r²SCAN predicts that TaW6Mo5 [Immm, orthorhombic] has a plasma energy ħω_p of 6.06 eV, a vF,rms of 7.40 ×10⁵ m/s, a ρλ of 10.7 ×10⁻¹⁶ Ω m², a minimum plasma energy ħω_p of 5.77 eV, a maximum plasma frequency of 6.31 eV and a ρλ product along the best axis of 10.2 ×10⁻¹⁶ Ω m². r²SCAN predicts that EuAu5 [P6/mmm] has a mean atomic volume of 21.0 Å3/atom. In the lab, it shows a volume of 20.53 Å³/atom (diffraction). r2SCAN+rVV10 predicts that YAgSn2Se4 [P2/m] has an energy above hull (E_hull) of 87 meV per atom, a cohesive energy of 4.02 eV/atom, a density ρ of 6.12 g/cc and a ΔHf (incl. SOC) of -0.860 eV/atom. r²SCAN gives AgCrHfS4 [Imma, orthorhombic] a me* along b of 0.36 mₑ, a me*[100] of 0.62 mₑ and an electron effective mass along c of 1.6 mₑ. r2SCAN+rVV10 predicts that K3TmBi2S6 [C2/m, monoclinic] has a me* of 0.60 mₑ. r²SCAN gives La3SiN4F [Pnma, orthorhombic] a zz component of the Si electric-field-gradient tensor in its principal axis system of -1.88 ×10²¹ V/m², a silicon electric field gradient (EFG) asymmetry parameter of 0.20, a zz component of the F electric-field-gradient tensor in its principal axis system of -2.10 ×10²¹ V/m² and a fluorine electric field gradient (EFG) asymmetry parameter of 0.69. HSE gives Cs3NdNb2O8 [P-3m1, trigonal] (remark: 4f levels left out) a theoretical Eg^dir of 5.92 eV. r²SCAN gives TmMo2O7F [P2/c, monoclinic] an average Bader volume of Tm of 11.9 Å^3, an average Bader volume of Mo of 9.4 Å^3, an average Bader volume of O of 14.9 Å^3 and an average Bader volume of F of 16.7 Å^3.